compound	symmetry	case	method	remark	result	experimental value
Pd2Au7CuSn6	Pm	-	PBEsol	-	bulk modulus B0 96 GPa	-
RbLiGeF6	P312	-	HISS+SOC	-	me* 0.63 m0	-
CdZnO2(100) surface	Pna21	14.7 Å thick film	HISS	-	conduction band minimum below the vacuum level 4.34 eV	-
HfTiNi2Si2(11-20) surface	R3m	7.9 Å thick film	GAM	-	ionization energy 4.00 eV	-
V2GaC	P63/mmc	Si_Ga, site fraction 1/8	HSE06	-	energy of substitution -0.05 eV	-
La4Lu2IrTe2	Amm2	-	optPBE-vdW	-	heat of formation -0.77 eV/atom	-
Ta2WMo8(001) surface	C2/m	13.6 Å thick film	r2SCAN	-	WF 3.69 eV	-
CoSe	-	Te_Se in a sheet, site fraction 1/18	LDA	-	WF 4.40 eV	-
AgInSe2	Pna21	-	PET-OMat-S+D3(BJ) (machine-learned potential)	-	mean atomic volume 27.8 A^3/atom	AgInSe2 (I-42d): volume 27.00 Å³/atom (diffraction)
Sc3Co2Zn(101) surface	P4/mmm	11.8 Å thick film	PBEsol	-	DOS near EF (about ±0.2 eV) 0.887 states/eV per atom	-
BaCdOPo(11-20) surface	P63mc	11.1 Å thick film	MS0	-	ionization energy 4.50 eV	-
Ti2Nb5Mo	I4/mmm	Ta_Nb (8-fold site), with 20% tantalum	r²SCAN+SOC	-	DOS near EF (about ±0.4 eV) 1.413 states/eV per atom	-
TiPdZn2	F-43m	-	r²SCAN+SOC	-	DOS near EF (about ±0.4 eV) 0.459 states/eV per atom	-
Zr10Si7	P-31m	-	rev-vdW-DF2	-	DOS near EF (about ±0.4 eV) 0.614 states/eV per atom	-
Mg2Zn5FeSe4Te4	P3m1	mid pair	PBEsol	doubtful: the cells may differ in a second way, such as a distortion that only some of them made, so their differences needn't come from the stated change	pair interaction energy E_int (negative values indicate attraction) -0.002 eV	-
IrSb2	P21/c	-	N12-SX	-	computed Eg (direct) 1.158 eV	-
Fe2P2O7	-	slab cut parallel to the (010) plane, ~12 Å thick, outermost Fe replaced by Cr	PBEsol	-	WF 4.21 eV	-
Bi4Si3O12	I-43d	Ti substituting for Bi, 1 in 8	TM	doubtful	computed largest Eg near the Fermi energy 2.319 eV	undoped Bi4Si3O12 (I-43d): optical gap 4.35 eV (single crystal, transmission cut-off wavelength)
Ca3PdZn8(100) surface	C2/m	13.1 Å thick film	optB88-vdW	-	WF 2.42 eV	-
Mg4Y5Ag	P4/mmm	Hf_Y (site 3 of 3), site fraction 1/20	HSE06	doubtful: it includes the strain energy of another functional's geometry	energy of substitution 1.26 eV	-
Ba4SeTe3	Pmmm	neutral Vac_Ba (site 3 of 3), 32-atom supercell, referenced to the pure elements	LDA	doubtful: it includes the strain energy of another functional's geometry	energy of formation 6.40 eV	-
L12 VPd3(111) surface	-	4.4 Å thick film	r²SCAN+rVV10	-	DOS near EF (about ±0.2 eV) 0.797 states/eV per atom; spin polarisation of the electronic states near the Fermi level 61.29 %; max. atomic spin moment ms 2.026 μ_B	-
Y6Sb2AsTe3	P-1	neutral Y vacancy (next to 3 Sb and 3 Te), 36-atom cell, from the pure elements	PBEsol	-	energy of formation 2.18 eV	-
Fe2Sb2SeS	P-1	-	r2SCAN	-	FeSbSe–FeSbS mixing energy (P21/c endmembers as reference) 9.901 meV per atom	-
LiYB4H16	P-42m	neutral Vac_B, periodic cell with 44 atoms	DSH	-	computed largest Eg near the Fermi energy 5.026 eV; computed gap between the highest occupied and lowest unoccupied levels 3.222 eV; net spin magnetic moment per cell 1 μ_B; max. atomic spin moment ms 0.389 μ_B	-
In5GaP6	C2	(100) surface, 6.2 Å film	LDA	-	ionization energy 5.35 eV	-
CaInBr3	-	slab cut parallel to the (010) plane, thickness t ≈ 14 Å	TASK	-	conduction band minimum below the vacuum level 1.89 eV	-
CsMnBiCl6	P312	-	r2SCAN	-	heat of formation -1.61 eV/atom	-
Mn2Fe5Co	R3m	-	r2SCAN	-	heat of formation 0.64 eV/atom	-
damiaoite (PtIn2)	-	-	r2SCAN	-	DOS near EF (about ±0.2 eV) 0.362 states/eV per atom; average band velocity magnitude at EF 11.94 10⁵ m/s	-
Co6PdNi(11-20) surface	P3m1	6.3 Å thick film	r2SCAN	-	DOS near EF (about ±0.2 eV) 0.814 states/eV per atom; spin polarisation of the electronic states near the Fermi level -66.44 %; max. atomic spin moment ms 2.197 μ_B	-
HfWSi	-	slab cut parallel to the (100) plane, thickness t ≈ 10 Å	PBEsol	-	unit-cell parameter a 3.483 Å; unit-cell parameter b 8.133 Å; average distance from each atom to its closest neighbor 2.550 Å; z_max − z_min of the atomic positions 9.282 Å	-